PBEsol predicts that B2 MnNi has a V/N of 11.8 Å^3/atom. Experimentally, MnNi (Pm-3m) has a volume of 13.23 Å³/atom (diffraction).
rev-vdW-DF2 predicts that Ru3Mo (space group #187) has an electronic density of states near the Fermi level (within about 0.2 eV) of 0.964 states/eV per atom and an average band velocity magnitude at EF of 4.762 10⁵ m/s.
EAM (force field) gives 2H AlCu3 martensite (-3% equibiaxial strain in (001)) (remark: doubtful: it relaxed to a cell whose proportions differ from the given one's by over 8%) a strain energy per atom of 19.83 meV/atom and a direction-averaged in-plane stress σip (positive for tension) of -9.076 GPa.
PBE gives InYB2N4 (space group #8) (under an applied pressure of 5 GPa) a wavenumber of the lowest-lying optical phonon at the Brillouin zone centre (negative if imaginary) of 66.85 cm⁻¹.
GLLB-SC gives Bi2O2S (space group I4/mmm) an electron effective mass of 0.24 m_0.
PET-OMAD-S (machine-learned potential) predicts that MoWN2 (space group #187) (ordered P-6m2 structure with 62% unlike-atom pairs) has a V/N of 10.0 Å^3/atom.
PBE gives Al3InO6 (space group #148) (remark: without LO-TO splitting) a highest Γ-point phonon frequency of 744 cm⁻¹.
PBE predicts that V2HfO6 (space group #21) (-3% equibiaxial strain in (100)) has an electronic density of states near the Fermi level (within about 0.2 eV) of 0.252 states/eV per atom, an electron spin polarization in an energy window around EF of 98.90 %, a largest atomic spin magnetic moment of 0.935 Bohr magnetons, a strain energy per atom of 9.675 meV/atom and a direction-averaged in-plane stress σip (positive for tension) of -2.364 GPa.
PBE predicts that a sheet of ScSbSeSTe (strained -1% along both in-plane axes) has an average nearest-neighbor distance of 2.699 angstrom, a vertical height h between the lowest and highest atoms of 6.918 angstrom, a d_min(Se–first shell) of 2.637 angstrom and a longest center-to-vertex distance in the Se coordination polyhedron of 2.808 angstrom.
rev-vdW-DF2 predicts that MoSn2S6 (space group C2/m) has a unit cell dimension a of 19.50 angstrom, a b lattice parameter of 3.520 angstrom, a unit cell dimension c of 5.626 angstrom, a D_calc of 4.523 g/cc, an average nearest-neighbor distance of 2.487 angstrom and a conventional unit cell angle β of 91.31 degrees.
PET-OMat-S (machine-learned potential) predicts that NbHf2IrO8 (space group #35) has a V/N of 12.2 Å^3/atom.
PBEsol predicts that cesium hexachlororhenate (Cs2ReCl6) (space group #225) has a V/N of 29.6 Å^3/atom. Experimentally, it has a volume of 29.96 Å³/atom (diffraction).
PBEsol gives CsRbAu2O4 (space group Amm2) a computed VBM–CBM gap of 1.47 eV.
PBE gives Ni3PdGe2Si2 (space group #6) (uniaxial strain ∥ [100]: -3%) a unit cell dimension a of 5.236 angstrom, a b lattice parameter of 3.503 angstrom, a unit cell dimension c of 5.937 angstrom, a D_calc of 7.381 g/cc, an average nearest-neighbor distance of 2.343 angstrom and a d_min(Ni–first shell) of 2.304 angstrom.
PBE predicts that PtW3 (space group #221) has a D_calc of 19.53 g/cc, an average nearest-neighbor distance of 2.821 angstrom, a unit cell dimension a of 3.989 angstrom and an average W-site bond length (12 nearest neighbors) of 2.821 angstrom.
PBEsol predicts that scandium aluminate (ScAlO3) (space group #148) (ordered R3 structure with 36% unlike-atom pairs) has an electron effective mass of 2.09 m_0.
PBE+D3(BJ) gives a sheet of BiSnSbSe4 (remark: doubtful) an IP of 5.45 eV.
PBE predicts that GaCu2ScO4 (space group #164) (under an applied pressure of 12 GPa) (remark: doubtful) has a reciprocal of the direction-averaged inverse hole effective mass of 0.976 m_0.
r2SCAN+D3(BJ)-ATM predicts that AuInF4 (space group Cmmm) has an electron effective mass of 0.55 m_0.
vdW-DF-cx gives HgSb3 (space group #139) (at the lattice parameters of HgBi3) an average band velocity magnitude at EF of 9.498 10⁵ m/s.
r2SCAN gives Cd2SSe (space group #166) a GH of 35.72 GPa, a VRH-averaged elastic modulus E of 92.59 GPa, a C11 of 122.2 GPa, a C12 of 51.65 GPa and a C13 of 53.05 GPa.
PBEsol gives Mo2WTaN2 (space group #11) a ΔHf of -0.59 eV atom⁻¹.
PBE predicts that Zn3NiHf2 (space group #194) has a unit cell dimension a of 8.445 angstrom and a unit cell dimension c of 6.304 angstrom.
PBE+D3(BJ) predicts that Rb2Cs2Se3S3 (space group Cm) (remark: doubtful) has a reciprocal of the direction-averaged inverse hole effective mass of 2.957 m_0.